- monoclinic TiMo (C2/m, #12): vdW-DF computed band gap 0.00 eV
- ThPb (I41/amd): DFT-r2SCAN computed band gap 0.00 eV
- tetragonal Mn2RuAuSb2 (P-4m2, #115), +3% uniaxial deformation along [110]: DFT (LDA) computed band gap 0.00 eV
- Lu2S3 (R-3m), -1% biaxial strain in the (0001) plane: HSE06+D3 computed band gap 3.09 eV [lab value: unstrained Lu2S3 (R-3c): band gap = 3.2 eV]
- monoclinic Mn2Au4Ag3 (C2/m, #12): HISS computed band gap 0.00 eV
- orthorhombic MgSi2O5 (Cmcm, #63): DFT-HSE06 computed band gap 6.29 eV
- monoclinic Mg2CdSn3O6 (Cm, #8): MGGAC computed band gap 2.26 eV
- rhombohedral Ga4B3N6As (R3m, #160): DFT-r2SCAN computed band gap 0.16 eV
- hexagonal EuNi2Ga (P6_3/mmc, #194): DFT-HSE06 computed band gap 0.00 eV
- triclinic C8H8OS2 (P-1, #2), +1% isotropic strain within the (001) plane: HSE06+D3(BJ) computed band gap 2.82 eV
- orthorhombic Cu2SnTe3 (Imm2, #44), under biaxial strain of +1.5% in the (010) plane, other dimensions fixed: DFT-HSE06 (remark: doubtful) computed band gap 0.24 eV
- LiAgIn2Sn2Se8 (Imm2): rSCAN computed band gap 0.46 eV
- Cs2Rh2NiS4 (Cmme): DFT-HSE06 computed band gap 0.61 eV
- trigonal Mn2Fe3Al4 (P-3m1, #164), at 12 GPa: PBEsol+DMFT computed band gap 0.00 eV
- CoIr2Pd3 (R32), on the lattice of CoNi2Pd3: DFT-HSE06 computed band gap 0.00 eV
- monoclinic Pd5PtSn8 (P2/m, #10), shear strain of +2.4% between the [001] and [010] directions: DFT-r2SCAN computed band gap 0.00 eV